Calculated properties

* Ca3AlN3 (P4/mmm), +1% uniaxial strain along [001]: PBEsol mean atomic volume 15.9 A^3/atom
* KO3Cl phase II (R3m): HSE06 (remark: doubtful: it relaxed to a cell whose proportions differ from the given one's by over 8%) mean atomic volume 17.2 A^3/atom; vs experiment: KO3Cl (P21/m): volume = 17.05 Å³/atom (diffraction)
* CsBiS2 (R3m): optB88-vdW mean atomic volume 31.1 A^3/atom
* CuPbBi (No. 216), at p = 3 GPa: HSE06 mean atomic volume 24.7 A^3/atom
* Ga3B2NSb4 (No. 160): PBEsol mean atomic volume 20.4 A^3/atom
* ordered MgSe0.5Te0.5 (No. 156), at p = 3 GPa: revPBE0 mean atomic volume 28.4 A^3/atom
* CoAgSn4 (No. 123): LDA mean atomic volume 21.2 A^3/atom
* CdSbP (No. 24): HSE06 mean atomic volume 26.7 A^3/atom
* Y2ScPt6Pd3 (No. 12), ε_biax = +1.5% in the (010) plane: PET-MAD-S 1.6 (machine-learned potential) mean atomic volume 17.1 A^3/atom
* NaLiTeO4 (No. 82): PBEsol mean atomic volume 16.4 A^3/atom
* PtAu (No. 129), (4,4) superlattice: r2SCAN mean atomic volume 16.4 A^3/atom
* V3Rh (Pm-3n): LDA mean atomic volume 12.8 A^3/atom; vs experiment: volume = 13.54 Å³/atom (diffraction)
* Mg2Cd4Se5Te (No. 156): PET-OMat-S (machine-learned potential) mean atomic volume 30.0 A^3/atom
* fcc Pt: EAM (force field) mean atomic volume 15.1 A^3/atom; vs experiment: volume = 15.09 Å³/atom (diffraction)
* rock-salt GaN (No. 225): r2SCAN+rVV10 mean atomic volume 9.3 A^3/atom; vs experiment: GaN (P63mc): volume = 11.52 Å³/atom (diffraction)
* BeCdSeTe (No. 25), +1.5% uniaxial deformation along [001]: PBEsol mean atomic volume 24.9 A^3/atom
* delafossite PdCoO2 (R-3m), at 10 GPa: LDA mean atomic volume 9.4 A^3/atom
* RhSn2 (I4/mcm): HISS mean atomic volume 19.1 A^3/atom; vs experiment: volume = 19.25 Å³/atom (diffraction)
* Cu2CdSiO4 (No. 12): BEEF-vdW mean atomic volume 12.3 A^3/atom
* Ba2ScO3F (No. 129), -1.6% uniaxial deformation along [001]: PBEsol mean atomic volume 16.2 A^3/atom
* ordered In0.75Al0.25As0.5Sb0.25P0.25 (No. 8): LDA mean atomic volume 26.9 A^3/atom
* ordered Ta0.25Nb0.75Pt (No. 42): PET-OMAD-S (machine-learned potential) mean atomic volume 15.9 A^3/atom
* MgLaAuP2 (P3m1): LDA mean atomic volume 20.7 A^3/atom
* ZnO (No. 216): TM mean atomic volume 12.0 A^3/atom; vs experiment: ZnO (P63mc): volume = 11.80 Å³/atom (diffraction)